## NbMo2CrN4 (space group P3m1), P3m1 configuration, 14% heteroatomic pairs
BEEF-vdW results
average volume per atom: 9.9 Å³/atom

## Hg2CdSTe2 (space group I-4m2)
optPBE-vdW results
ΔHf: -0.19 eV atom⁻¹

## Mn4P2O9 (space group Pnma)
MACE-MPA-0 (machine-learned potential) results
average volume per atom: 13.5 Å³/atom

## YRu2GeSi (space group I4mm)
SevenNet-0 (machine-learned potential) results
Hill shear modulus: 42.39 GPa
E_Hill: 115.5 GPa
second-order elastic constant C11: 209.4 GPa
second-order elastic constant C12: 109.2 GPa
second-order elastic constant C13: 106.8 GPa
second-order elastic constant C33: 197.7 GPa

## rock-salt SnTe (space group Fm-3m)
TASK results
calculated band gap Eg: 0.49 eV
experiment: band gap 0.18 eV (NaCl type, at L)

## Rh2CuNiAl2 (space group Cmmm)
r2SCAN results
crystallographic density Dx: 6.882 g cm⁻³
mean nearest-neighbour (NN) spacing: 2.455 Å
lattice constant a: 7.821 Å
unit-cell edge length b: 8.597 Å
lattice parameter c: 5.484 Å

## Cs2AgAuS2 (space group P-6m2)
PET-MAD-S 1.6 (machine-learned potential) results
bulk elastic modulus: 35 GPa

## Fe2P (space group I4/mcm)
r2SCAN results
average volume per atom: 10.9 Å³/atom
experiment: Fe2P (P-62m): volume 10.77 Å³/atom (diffraction)

## YCdAl4 (space group F-43m)
PBEsol results
density of states within about 0.2 eV of the Fermi energy: 0.717 states/eV per atom

## Pb3Cd2S5 (space group I4/mmm), +1.5% biaxial strain in the (100) plane, other dimensions held
r²SCAN+rVV10 results
directional harmonic mean hole mass ⟨1/mh*⟩⁻¹: 0.258 m_0
E_strained − E_unstrained: 4.944 meV atom⁻¹
direction-averaged in-plane stress σip (positive for tension): 2.128 GPa

## RbNa2Au3BiAs (space group R3m)
SevenNet-0 (machine-learned potential) results
remark: doubtful: it relaxed to a cell whose proportions differ from the given one's by over 8%
average volume per atom: 28.1 Å³/atom

## Cd2Zn2Se3Te (space group C2), +0.5% biaxial strain in the (001) plane
r2SCAN results
average volume per atom: 27.2 Å³/atom